{"compound": "GeSi2N4", "space_group": "Pm", "system": "+1% uniaxial strain along [010]", "method": "HSE06+D3(BJ)", "calculated band gap [eV]": 5.28}
{"compound": "Ru2Co4InAl", "space_group": "R-3m", "method": "DFT-PBE", "magnetic moment per atom [Bohr magnetons per atom]": 1.08}
{"compound": "tetragonal BiBr6Cs2Tl", "space_group": "No. 123", "system": "P4/mmm atomic arrangement with 67% mixed pairs", "method": "PBE+D3(BJ)", "calculated band gap [eV]": 0.00}
{"compound": "CoCO3", "space_group": "R-3c", "method": "DFT-PBE", "remark": "not the ground state", "largest single-site spin moment (m_max) [Bohr magnetons]": 2.606}
{"compound": "Cu3BrI2", "space_group": "Cm", "system": "Cm order", "method": "DFT-PBE", "E_f [eV atom⁻¹]": -0.27}
{"compound": "monoclinic ordered Hf0.25Ti0.75Si", "space_group": "No. 6", "system": "ε_biax = +1.2% in the (001) plane", "method": "PET-OMat-S (machine-learned potential)", "total energy per atom referenced to zero strain [meV per atom]": 3.692, "average in-plane stress (σ_xx + σ_yy)/2 (tensile > 0) [GPa]": 3.134}
{"compound": "tetragonal O3PbRu", "space_group": "No. 140", "method": "DFT-r2SCAN", "calculated density [g/cm3]": 9.554, "average nearest-neighbor distance ⟨d_NN⟩ [angstrom]": 2.113, "a [angstrom]": 5.548, "lattice constant c [angstrom]": 8.046, "Pb-site bond length averaged over the 12 nearest neighbours [angstrom]": 2.806}
{"compound": "tetragonal zircon BiVO4", "space_group": "I41/amd", "system": "at 9 GPa", "method": "DFT-HSE06", "calculated band gap [eV]": 3.25}
{"compound": "rhombohedral lithium metaniobate", "space_group": "No. 161", "method": "MACE-MPA-0 (machine-learned potential)", "volume per atom [Å³/atom]": 11.2, "experiment": "volume = 10.63 Å³/atom (293 K, diffraction)"}
{"compound": "tetragonal ordered Ga0.75Al0.25P", "space_group": "No. 115", "method": "WC", "volume per atom [Å³/atom]": 20.6}
{"compound": "orthorhombic CeNiSi2", "space_group": "No. 63", "method": "DFT (LDA)", "electronic density of states near the Fermi level (within about 0.2 eV) [states/eV per atom]": 1.156}
{"compound": "orthorhombic ordered NbAs0.5P0.5", "space_group": "No. 44", "system": "(100) in-plane biaxial strain of +2%, no out-of-plane cell relaxation", "method": "PBE+SOC", "remark": "doubtful: the k-mesh, or the interpolation on it, may be too coarse", "mean Fermi velocity ⟨v_F⟩ [10⁵ m/s]": 3.139}
{"compound": "tetragonal MoRuTi2", "space_group": "No. 123", "method": "DFT-PBEsol", "volume per atom [Å³/atom]": 14.7}
{"compound": "SnTe4Zr", "system": "nanosheet", "method": "DFT-PBEsol", "workfunction [eV]": 5.20}
{"compound": "orthorhombic Mg2SnTe3", "space_group": "No. 71", "method": "MACE-MPA-0+D3(BJ) (machine-learned potential)", "E_f [eV atom⁻¹]": -0.64}
{"compound": "LiAl", "space_group": "Fd-3m", "system": "on the lattice of LiGa", "method": "SevenNet-l3i5 (machine-learned potential)", "remark": "without LO-TO splitting", "highest-frequency Γ mode without LO–TO splitting [cm^-1]": 400}